crystal & space group & case & method & remark & result & measured \\
\hline
Ca$_{2}$RuRhGe$_{2}$ & P$\bar{4}$m2, #115 & cell parameters taken from Sr$_{2}$RuRhGe$_{2}$ & DFT-PBEsol & - & ρλ product along [001] 19.14 10⁻¹⁶ Ω m² & - \\
ZnCd$_{4}$SSe$_{4}$ & Imm2, #44 & - & MACE-MPA-0 (machine-learned potential) & - & wavenumber of the lowest-lying optical phonon at the Brillouin zone centre (negative if imaginary) 33.03 1/cm & - \\
SrIrRhS$_{6}$ & P312, #149 & - & MACE-MPA-0 (machine-learned potential) & without LO-TO splitting & highest-frequency Γ mode without LO–TO splitting 312 1/cm & - \\
CsCuSe & Cmcm, #63 & - & DFT (LDA) & - & directional harmonic mean hole mass ⟨1/m$_{h}$*⟩⁻¹ 0.458 m_e; shear modulus (VRH average) 7.13 GPa; E$_{VRH}$ 19.12 GPa; Voigt-Reuss-Hill Poisson ratio ν$_{VRH}$ 0.341; speed of sound (longitudinal, polycrystalline) 2.552 km s⁻¹ & - \\
BN & F-43m & +3.6% uniaxial strain along [111], other dimensions held & DD-RSH-CAM & - & theoretical energy gap 6.56 eV & unstrained BN (cubic (zincblende), F-43m): band gap = 6.0 eV (indirect) \\
silicon-III & - & uniaxial [001] strain of +3% & SG4 & - & mean atomic volume 17.9 Å³ per atom & unstrained Si (Ia-3): volume = 18.26 Å³/atom (diffraction) \\
Ge2Sn4Se5Te & P3m1 & -1.5% biaxial strain in the (11-20) plane & DFT (r2SCAN) & - & strain energy 2.655 meV atom⁻¹; avg. in-plane stress (+ = tension) -1.084 GPa & - \\
Pt4S2Se5Te & P3m1 & - & rVV10 & without LO-TO splitting & highest-frequency Γ mode without LO–TO splitting 283 1/cm & - \\
CsPdO$_{6}$I & P312, #149 & - & MN12-L & doubtful & directional harmonic mean hole mass ⟨1/m$_{h}$*⟩⁻¹ 3.634 m_e & - \\
MoMn2Si & Fm-3m & - & RPA@r2SCAN & - & formation energy per atom -0.24 eV/atom & - \\
MoGa & Cmcm, #63 & - & r2SCAN+rVV10 & - & formation energy per atom 0.04 eV/atom & - \\
aluminum niobate & F$\bar{4}$3m, #216 & - & DFT-PBEsol & without LO-TO splitting & highest-frequency Γ mode without LO–TO splitting 1031 1/cm & - \\
InGa$_{3}$Al$_{2}$P$_{4}$As$_{2}$ & Cm, #8 & - & DFT (r2SCAN) & - & average nearest-neighbor distance around Ga (CN = 4) 2.413 Å; average nearest-neighbor distance around In (CN = 4) 2.538 Å & - \\
In$_{2}$B$_{4}$P$_{3}$Sb$_{3}$ & P3m1, #156 & - & PET-OMAD-S (machine-learned potential) & - & mean atomic volume 19.0 Å³ per atom & - \\
MnAlTe & F$\bar{4}$3m, #216 & - & DFT (r2SCAN) & not the ground state & formation energy per atom 0.38 eV/atom & - \\
VSnO$_{4}$ & I4$_{1}$md, #109 & - & DFT-PBEsol & - & Voigt-Reuss-Hill Poisson ratio ν$_{VRH}$ 0.310; speed of sound (longitudinal, polycrystalline) 7.542 km s⁻¹; aggregate shear-wave velocity V$_{S}$ 3.961 km s⁻¹; θ$_{D}$ from elastic constants 594.1 K & - \\
ZnV2O6 & Amm2 & - & HSEsol & - & theoretical energy gap 3.21 eV & ZnV2O6 (C2/m): band gap = 2.09 eV (powder, diffuse reflectance) \\
TlCdSbCl$_{6}$ & P312, #149 & - & DFT-PBEsol & - & directional harmonic mean hole mass ⟨1/m$_{h}$*⟩⁻¹ 1.719 m_e; shear modulus (VRH average) 5.62 GPa; E$_{VRH}$ 15.20 GPa; C11 32.16 GPa; C12 20.34 GPa & - \\
half-Heusler lithium zinc nitride & - & +1% strain along [111], no Poisson relaxation & DFT-PBEsol & - & strain energy 0.547 meV atom⁻¹; uniaxial stress σ (positive in tension) 2.184 GPa & - \\
Zn$_{2}$Si$_{2}$PSb$_{3}$ & C2, #5 & - & hybrid DFT (HSE06) & - & mean atomic volume 25.2 Å³ per atom & - \\
AuO & P4$_{2}$/mmc, #131 & - & BEEF-vdW & - & density of states N(E) averaged over approximately E$_{F}$ ± 0.2 eV 0.396 states/eV per atom; average electron speed at the Fermi level 3.954 10⁵ m/s; orientationally averaged unscreened plasma frequency 3.295 eV; ω$_{p}$ (basal plane) 3.195 eV; intraband plasma frequency ω$_{p}$ (E ∥ c) 3.488 eV; mean ρ$_{0}$ × λ over crystal directions 19.33 10⁻¹⁶ Ω m² & - \\
TiSi$_{2}$O$_{6}$ & P$\bar{3}$1m, #162 & - & TM & - & formation energy per atom -2.90 eV/atom & - \\
Mg$_{3}$Pd$_{6}$Ag$_{2}$Au & C2/m, #12 & - & r2SCAN+rVV10 & - & density of states N(E) averaged over approximately E$_{F}$ ± 0.4 eV 0.342 states/eV per atom & - \\
B$_{5}$Bi$_{2}$As$_{2}$Sb & R3m, #160 & - & hybrid DFT (HSE06) & - & theoretical energy gap 0.95 eV & - \\